chromous fluoride (P2_1/c); vdW-DF3-opt2; E_form: -2.3 eV/atom; vs experiment: formation enthalpy -778 kJ/mol (298 K)
Cr3Si-type Mo3Al; B3LYP; E_form: -0.3 eV/atom
CaAl2Si2O7(OH)2·H2O (Cmcm); rVV10; E_form: -2.5 eV/atom; vs experiment: formation enthalpy -1162.6 kcal/mol for CaAl2Si2O8(H2O)2 (lawsonite)
B2 ruthenium monoaluminide (Pm-3m); r²SCAN0; E_form: -0.9 eV/atom; vs experiment: formation enthalpy -120 kJ/mol, or -0.64 eV/atom
calcium dicarbide (I4/mmm); PBE0; E_form: 0.0 eV/atom; vs experiment: formation enthalpy -62.7 kJ/mol, or -0.217 eV/atom (298 K)
Cs2ZnGe3Te8 (P2_12_12_1); MS2; E_form: -0.4 eV/atom
Cr2O3 (R-3c); vdW-DF-cx; E_form: -2.1 eV/atom; vs experiment: formation enthalpy -1139.7 kJ/mol (298 K)
CsErZnTe3 (Cmcm); r²SCAN+D3; E_form: -1.3 eV/atom
caesium hydroxide (Cmc2_1); GGA-PBE; E_form: -1.3 eV/atom; vs experiment: CsOH (Cmcm): formation enthalpy -100.2 kcal/mol (298 K)
D022 VAl3 (I4/mmm); BEEF-vdW, with its ensemble's spread; E_form: -0.3 eV/atom; vs experiment: formation enthalpy -111 kJ/mol (at 298 K, by calorimetry)
A-type dipraseodymium trioxide (P-3m1); PET-OMat (a learned potential that was trained on PBE), at its own relaxed structure and not DFT's; E_form: -3.3 eV/atom; vs experiment: formation enthalpy -1810 kJ/mol (powder, 298 K, solution calorimetry)
anosovite-type tritantalum pentanitride; GGA-PBE; E_form: -1.0 eV/atom; vs experiment: formation enthalpy -849.8 kJ/mol, or -1.101 eV/atom (powder, high-temperature oxide melt drop solution calorimetry)
tetragonal CsAuCl3 perovskite (I4/mmm); HSEsol; E_form: -1.1 eV/atom
Dy4GaSbS9 (Aea2); revPBE; E_form: -1.5 eV/atom
Y5Pb3 (P6_3/mcm); r²SCAN; E_form: -0.7 eV/atom; vs experiment: formation enthalpy -519 kJ/mol (give or take 0.037, by direct synthesis calorimetry)
SrMgSnSe4 (Fdd2); HSE06, corrected for spin-orbit coupling; E_form: -1.2 eV/atom
BaHo2CuO5 (Pnma); HSEsol; E_form: -3.0 eV/atom
Mg3Cd (P6_3/mmc); PBE0; E_form: -0.1 eV/atom; vs experiment: formation enthalpy -22 kJ/mol for Mg3Cd (D019)
Sc2Co (I4/mcm); HSEsol; E_form: -0.1 eV/atom; vs experiment: formation enthalpy -80.09 kJ/mol (powder, direct synthesis calorimetry)
GdB6 (Pm-3m); r²SCAN; E_form: -0.5 eV/atom
CdI2-type iron diiodide; r²SCAN; E_form: -0.3 eV/atom; vs experiment: formation enthalpy -27 kcal/mol, or -0.39 eV/atom (298 K)
L21 Co2TiAl; r²SCANh; E_form: -0.6 eV/atom; vs experiment: formation enthalpy -220 kJ/mol (powder, 298 K, high-temperature direct synthesis calorimetry)
rock-salt MgS (Fm-3m); r²SCAN+D4; E_form: -1.7 eV/atom; vs experiment: formation enthalpy -348 kJ/mol (niningerite, 298.15 K)
Tl3AsS4 (Pnma); r²SCAN, corrected for spin-orbit coupling; E_form: -0.3 eV/atom
Sr2Bi2O5 (Pnma); GGA-PBE; E_form: -2.0 eV/atom
K3CdB5O10 (P2_1/c); HSE (remark: it relaxed far from the starting structure); E_form: -2.3 eV/atom
ScPd (Pm-3m); revPBE; E_form: -0.9 eV/atom; vs experiment: formation enthalpy -179 kJ/mol
orpiment (diarsenic trisulfide); r²SCAN+D4; E_form: -0.2 eV/atom; vs experiment: formation enthalpy -22.156 kcal/mol (orpiment, 298 K)
heptachromium tricarbide (Pnma); MS2; E_form: 0.1 eV/atom; vs experiment: formation enthalpy -149.2 kJ/mol (298 K, adiabatic oxygen combustion calorimetry)
thallium selenide iodide (P4/mnc); r²SCAN; E_form: -0.7 eV/atom; vs experiment: formation enthalpy -609.7 kJ/mol (298 K, EMF)
Ba2B10O17 (P-1); PBE+D3; E_form: -2.6 eV/atom
rocksalt zirconium(III) nitride; OFR2; E_form: -1.9 eV/atom; vs experiment: formation enthalpy -355.28 kJ/mol (298 K)